Crystal; Space group; Case; Method; Remark; Calculated energy band gap [eV]; measured
CsAgI₂Br₆; P1; -; r2SCAN+rVV10; -; 1.34; -
rhombohedral aluminium carbide; R-3m; -; DFT-r2SCAN; -; 1.70; band gap = 2.0 eV (approximate value)
GdV₀.₂₅Ti₀.₇₅O₃; Pnma; random alloy; DFT-HSE06; -; 1.18; -
Cu₂ZnSi₀.₆₂₅Sn₀.₃₇₅S₄; Pmn2₁; random alloy; DFT-HSE06; -; 1.90; -
BiAsTe3; R-3m; random alloy; DFT-HSE06; -; 0.84; -
CaGe₂P₂; R-3m; -; r2SCAN+rVV10; -; 0.00; -
In0.867Bi0.133N; P63mc; random alloy; DFT-HSE06; The cell didn't keep the structure that is given, since its atoms moved up to 1.4 Å from their sites, so its values are those of a distorted form; 0.65; -
Ga₁.₈₇₅Sb₀.₁₂₅O₃; C2/m; random alloy; DFT-HSE06; -; 2.23; -
Mg₃CoCl₈; R-3m; -; r2SCAN+U+rVV10; -; 3.32; -
Sc₁.₅Gd₀.₅O₃; Ia-3; random alloy; DFT-HSE06; -; 5.65; -
BeSiAsP; Cc; -; DFT-r2SCAN; -; 1.35; -
LuBiRu₂O₇; Fd-3m; random alloy; DFT-HSE06; -; 1.20; -
BaCr0.75Co0.25P2O7; P-1; random alloy; DFT-HSE06; -; 3.53; -
Bi0.5Eu0.5VO4; I41/amd; random alloy; DFT-HSE06; -; 2.84; undoped Bi0.5Eu0.5VO4 (alloy, I41/amd): band gap = 2.64 eV (diffuse reflectance)
Mg0.111Zn0.889Te; F-43m; random alloy; DFT-HSE06; -; 2.39; -
Ni₀.₆₂₅Mg₀.₃₇₅O; Fm-3m; random alloy; DFT-HSE06; -; 4.77; -
CdS₀.₂₅Se₀.₇₅; P6₃mc; random alloy; DFT-HSE06; -; 1.71; -
GaSb₀.₇₅₆As₀.₂₄₄; F-43m; random alloy; DFT-HSE06; -; 0.82; -
Pt0.65Mo0.35Se2; P-3m1; random alloy; DFT-HSE06; -; 0.48; -
Sr₀.₉₃₈Ru₀.₀₆₂O; Fm-3m; random alloy; DFT-HSE06; -; 3.15; -
ordered MnBr₁.₅Cl₀.₅; C2/m; -; r2SCAN+U+rVV10; -; 3.51; -
monoclinic digallium triselenide; -; -; DFT-r2SCAN; -; 1.62; band gap = 2.04 eV (β, 77 K, indirect, electroabsorption)
BiSb₃GeTe₇; P-3m1; random alloy; DFT-HSE06; -; 0.66; -
ordered Mg₀.₈Cd₀.₂S; P3m1; -; DFT-r2SCAN; -; 2.70; -